compound; symmetry; system; measured; method; remark; result
AsSeCl; P2₁/m; -; -; optB88-vdW; without LO-TO splitting; ω_max(Γ) 260 cm-1
Rb₅Cs₃Te₄; Pm; -; -; r2SCAN+D3(BJ); doubtful: it includes the strain energy of another functional's geometry; E_form -1.2 eV/atom
Tl₂NaKI₄; P2/m; -; -; WC; -; calculated E_gap 2.7 eV
3R-InCuO₂; -; -; volume 13.60 Å³/atom (diffraction); HISS; -; atomic volume 13 Å3/atom
ScHf3N4; Pm-3m; -; -; HISS; -; atomic volume 11 Å3/atom
Cd3HgZn2TeSe5; Cm; -; -; r2SCAN; -; E_form -0.7 eV/atom
PtRh₂Co; I4̄m2; -; -; SevenNet-0 (machine-learned potential); -; E_form 0.0 eV/atom
InAl₃Ni₂; Pn3̄m; -; -; r2SCAN; -; atomic volume 16 Å3/atom
AuAsS₂; Cm; -; -; r2SCAN+D3(BJ); -; calculated minimum vertical band gap 0.444 eV
Cd2SiO4; I4/mmm; on the lattice of Sr2SiO4; -; HSE06; -; calculated minimum vertical band gap 2.674 eV
Al₃Ni₂Ti; P4/mmm; -; -; PBEsol; -; DOS near E_F (about ±0.4 eV) 0.569 states/eV per atom
ZrFeRhGa; F-43m; +1.5% biaxial strain in the (001) plane, other dimensions held; -; BLYP; -; "DOS near E_F (about ±0.2 eV) 0.231 states/eV per atom; average Fermi velocity 2.457 10⁵ m/s; strain energy per atom 7.059 meV/atom; average in-plane normal stress (+ tensile, − compressive) 4.994 GPa"